{"compound": "Co10SiGe", "space_group": "C2/m, #12", "method": "AM05", "density of states within about 0.4 eV of the Fermi level [states/eV per atom]": 1.334, "spin polarisation near the Fermi level [%]": -53.69, "largest spin moment on one atom [μB]": 1.388}
{"compound": "GaIr3V2", "space_group": "P4/mmm, #123", "method": "r2SCAN+SOC", "computed band gap [eV]": 0.00}
{"compound": "Ti4Al3", "space_group": "P6/mmm", "method": "HISS", "bulk modulus [GPa]": 129}
{"compound": "Ga2TeS", "space_group": "R3m, #160", "system": "4 GPa", "method": "r2SCAN+rVV10", "volume [Å³ per atom]": 23.6}
{"compound": "CdCsSb", "space_group": "P4/nmm, #129", "system": "at the lattice parameters of CsCdAs", "method": "PET-MAD-S 1.6 (machine-learned potential)", "remark": "without LO-TO splitting", "top optical phonon [cm⁻¹]": 156}
{"compound": "W2Co2TiHf", "space_group": "Imm2, #44", "method": "r2SCAN", "density [g/cm³]": 13.02, "mean distance to the nearest neighbour [Å]": 2.649, "lattice constant a [Å]": 5.038, "lattice constant b [Å]": 5.083, "lattice constant c [Å]": 7.093, "mean distance from the Co site to its 6 nearest neighbours [Å]": 2.527}
{"compound": "AuPtPd2", "space_group": "P4/mmm, #123", "method": "PBEsol+SOC", "density of states within about 0.2 eV of the Fermi level [states/eV per atom]": 1.351, "mean Fermi velocity [10⁵ m/s]": 2.679}
{"compound": "Al2InN3", "space_group": "I-4m2, #119", "system": "biaxial ε∥ = +1%, (001) plane", "method": "revPBE0", "computed smallest direct gap [eV]": 3.651}
{"compound": "Ti2N2O", "space_group": "I4/mmm", "method": "CAM-B3LYP", "computed band gap [eV]": 4.67}
{"compound": "KRbN2F", "space_group": "C2/m, #12", "method": "AM05", "density of states within about 0.4 eV of the Fermi level [states/eV per atom]": 0.409}
{"compound": "Al6Si5", "space_group": "R-3c", "method": "MACE-MPA-0 (machine-learned potential)", "lowest optical phonon at the zone centre (negative if imaginary) [cm⁻¹]": 65.35}
{"compound": "PbMnO3", "space_group": "R-3, #148", "method": "r2SCAN", "lowest optical phonon at the zone centre (negative if imaginary) [cm⁻¹]": 85.44}
{"compound": "PtSe", "space_group": "P42/mmc, #131", "method": "LDA", "density of states within about 0.4 eV of the Fermi level [states/eV per atom]": 0.329}
{"compound": "Os2Ca2SiGeC", "space_group": "Cm, #8", "method": "PET-OMat-S (machine-learned potential)", "energy of formation [eV per atom]": -0.46}
{"compound": "In2NiAgAu2", "space_group": "C2, #5", "system": "biaxial ε∥ = +1%, (010) plane", "method": "r2SCAN", "remark": "without LO-TO splitting", "top optical phonon [cm⁻¹]": 212}
{"compound": "InNaSiO4", "space_group": "I-4, #82", "method": "PBEsol", "volume [Å³ per atom]": 15.2}
{"compound": "NbIr", "space_group": "P4/mmm", "method": "HSE06", "volume [Å³ per atom]": 15.6, "experiment": "volume 15.68 Å³/atom (diffraction)"}
{"compound": "Mo2Al3", "space_group": "Fdd2", "method": "PBEsol", "energy of formation [eV per atom]": -0.10}
{"compound": "Ti2TaNbCu8", "space_group": "C2/m", "system": "-1% biaxial strain in the (010) plane", "method": "PBEsol", "lowest optical phonon at the zone centre (negative if imaginary) [cm⁻¹]": 84.89}
{"compound": "Sn2Cu", "space_group": "Pnnm, #58", "method": "PBEsol", "density [g/cm³]": 7.664, "mean distance to the nearest neighbour [Å]": 2.600, "lattice constant a [Å]": 5.399, "lattice constant b [Å]": 6.847, "lattice constant c [Å]": 3.528, "mean distance from the Cu site to its 6 nearest neighbours [Å]": 2.620}
{"compound": "Li2HfZnIn2", "space_group": "I4mm", "method": "PBEsol", "bulk modulus [GPa]": 56}
{"compound": "InCuNi", "space_group": "F-43m, #216", "system": "at the lattice parameters of NiAuIn", "method": "PBEsol+DMFT", "computed band gap [eV]": 0.00}
{"compound": "Y2Sc3N5", "space_group": "R3m", "method": "MACE-MPA-0 (machine-learned potential)", "volume [Å³ per atom]": 16.2}
{"compound": "Ir8MnTi", "space_group": "P4/m, #83", "method": "AM05", "remark": "doubtful: it includes the strain energy of another functional's geometry", "energy of formation [eV per atom]": -0.27}
{"compound": "K2PF5", "space_group": "I4mm, #107", "method": "PBEsol", "static permittivity": 8.0}
{"compound": "cubic BN", "method": "PET-OMAD-S (machine-learned potential)", "volume [Å³ per atom]": 5.9, "experiment": "volume 5.91 Å³/atom (diffraction)"}
{"compound": "Rb2SeCl4I2", "space_group": "I4/mmm", "method": "PET-OMat-S+D3(BJ) (machine-learned potential)", "energy of formation [eV per atom]": -1.29}
{"compound": "AuK2Br4", "space_group": "P4/mmm, #123", "method": "MACE-MPA-0 (machine-learned potential)", "energy of formation [eV per atom]": -1.24}
{"compound": "Pb3Ta2O8", "space_group": "R-3m", "method": "PBEsol", "energy of formation [eV per atom]": -1.99}
{"compound": "CuY3O6", "space_group": "P2/m, #10", "method": "r2SCAN", "mean electronic relative permittivity": 5.155, "long-wavelength refractive index (mean over directions)": 2.270}
{"compound": "Al2Cu2PtAg3", "space_group": "Fmmm, #69", "method": "r2SCAN", "mean distance from Ag to its 12 nearest neighbours [Å]": 2.756}
{"compound": "W3Ti2Ta", "space_group": "Amm2, #38", "method": "PBEsol", "remark": "without LO-TO splitting", "top optical phonon [cm⁻¹]": 267}